[r²SCAN] Pb5ZnSeTe5 [P3m1]: E_f = -0.47 eV/atom
[HSE06] Co2Fe [I4/mcm] (remark: doubtful: it includes the strain energy of another functional's geometry): E_f = 0.24 eV/atom
[r²SCAN] K2Tl3 [I4/mmm]: E_f = -0.12 eV/atom
[r²SCAN] Co2NiAl2 [R3m]: E_f = -0.34 eV/atom
[r²SCAN] CsMnNiCl6 [P312] (remark: doubtful: it includes the strain energy of another functional's geometry): E_f = -1.43 eV/atom
[LDA] TiSnPt2S8 [C2/m] (remark: doubtful: it includes the strain energy of another functional's geometry): E_f = -0.69 eV/atom
[PET-OMAD-S (machine-learned potential)] ZrScCu2Si2 [P2_1/m]: E_f = -0.73 eV/atom
[SevenNet-l3i5 (machine-learned potential)] Zr3IrCo2 [P-3m1] (remark: not the ground state): E_f = -0.49 eV/atom
[HSE06] SrTa2V2O11 [Cm]: E_f = -2.87 eV/atom
[r²SCAN] D022-TiNi3: E_f = -0.41 eV/atom; vs lab value: TiNi3 (P63/mmc): formation enthalpy = -138.8 kJ/mol (298 K)
[PBEsol] Ti4GeN2 [Cmcm]: E_f = -1.45 eV/atom
[HSE06] Co3Pd5 [Pmm2] (remark: doubtful: the cell isn't fully relaxed): E_f = -0.20 eV/atom
[PBEsol] CeCuPb [P63/mmc]: E_f = -0.23 eV/atom
[r²SCAN] YSn2 [Cmcm]: E_f = -0.65 eV/atom; vs lab value: formation enthalpy = -195 kJ/mol (give or take 0.043, at room temperature, by calorimetry)
[r²SCAN-L] MgZr2Pt4Zn [R3m], R3m ordered phase, 25% dissimilar pairs (remark: doubtful: it includes the strain energy of another functional's geometry): E_f = -0.84 eV/atom
[HSE06] CoNiGe2 [P2_1/m]: E_f = -0.02 eV/atom
[PBEsol] PbGe3SSe3 [Cm]: E_f = -0.30 eV/atom
[PET-OMat-S (machine-learned potential)] Ag3BiSe4 [I-42m]: E_f = -0.09 eV/atom
[PBEsol] La2CoCrO6 [R-3]: E_f = -2.59 eV/atom
[MACE-MPA-0+D3(BJ) (machine-learned potential)] Sr2TiSnO6 [Pmm2]: E_f = -2.92 eV/atom
[mBEEF] LaYNi4Si4 [Cmmm] (remark: doubtful: it includes the strain energy of another functional's geometry): E_f = -0.77 eV/atom
[SCAN+rVV10] Li2SnGeO4 [Cm] (remark: doubtful: it includes the strain energy of another functional's geometry): E_f = -1.95 eV/atom
[PBEsol] CuGeNS [R3m] (remark: doubtful: two programs disagree under PBEsol): E_f = 0.64 eV/atom
[r²SCAN+rVV10] Hf3V2Se9Te [P3m1]: E_f = -1.20 eV/atom
[LDA] LaTaN2O [Fmmm], initial symmetry C2/m: E_f = -2.30 eV/atom
[SevenNet-l3i5 (machine-learned potential)] Ti2NbTe4 [C2/m]: E_f = -0.64 eV/atom
[MACE-MPA-0 (machine-learned potential)] Ga2Al4N3As3 [Cm] (remark: doubtful: it relaxed to a cell whose proportions differ from the given one's by over 8%): E_f = -0.52 eV/atom
[PBEsol] LaPtGa3 [I4mm]: E_f = -0.85 eV/atom
[PBEsol+D3] LiCdI3 [C2/m] (remark: doubtful: it includes the strain energy of another functional's geometry): E_f = -1.14 eV/atom
[HSE06] TiSn4C5 [P3m1] (remark: doubtful: it includes the strain energy of another functional's geometry): E_f = 0.58 eV/atom
[OFR2] Cs2TeCl4Br2 [I4/mmm]: E_f = -1.41 eV/atom
[r²SCAN+rVV10] Sn5PbSe8 [C2/m]: E_f = -0.43 eV/atom